[GLLB-SC] Al2PAs [P3m1], +3% biaxial strain in the (0001) plane: calculated smallest direct gap = 2.694 eV
[DFT-LDA] alpha-MoTe2, +4.5% biaxial strain in the (0001) plane, other dimensions held: calculated smallest direct gap = 0.746 eV; vs expt.: unstrained MoTe2 (P63/mmc): smallest direct gap 1.06 eV (spectroscopic ellipsometry)
[GGA-PBEsol] hexagonal Li3P [P63/mmc]: calculated smallest direct gap = 2.043 eV
[HSEsol] TiSnS4 [P-3m1], at 3 GPa (remark: doubtful: the step to a band edge, which was taken from another method's bands, may not hold here): calculated smallest direct gap = 0.990 eV